Calculated properties

According to PET-OMat-S (machine-learned potential), UCoGa5 (P4/mmm) (+1% uniaxial strain along [001]) has a volume of 17.4 Å³ per atom. Measurements on unstrained UCoGa5 (P4/mmm) find a volume of 17.24 Å³/atom (diffraction).